First-principles data

* AlGa$_{3}$Hg$_{2}$In$_{2}$ in Immm, #71: SevenNet-l3i5 (machine-learned potential) cell volume per atom 23.2 Å3/atom
* PTa in Cmcm, #63, ε$_{biax}$ = -2% in the (001) plane: DFT-LDA cell volume per atom 14.2 Å3/atom
* Mo$_{3}$Re$_{5}$ in P4/mmm, #123: DFT-LDA cell volume per atom 14.8 Å3/atom
* Au$_{4}$Ba$_{2}$GaZn$_{3}$ in P-4m2, #115, ε$_{biax}$ = +1.5% in the (001) plane: DFT (PBEsol) cell volume per atom 22.1 Å3/atom
* Ni$_{5}$Pd in P4/mmm, #123, spin-unpolarized: r2SCAN meta-GGA cell volume per atom 11.2 Å3/atom
* Mg$_{2}$O$_{7}$V$_{2}$ in P-1, #2, ε$_{biax}$ = -3% in the (001) plane: PET-OMAD-S (machine-learned potential) cell volume per atom 11.8 Å3/atom; vs measured: unstrained Mg2O7V2 (P-1): volume 12.13 Å³/atom (diffraction)
* Hg2Zn3S2Se3 in Imm2: r2SCAN meta-GGA cell volume per atom 23.9 Å3/atom
* CuNi$_{5}$ in P-6m2, #187: DFT (PBEsol) cell volume per atom 10.5 Å3/atom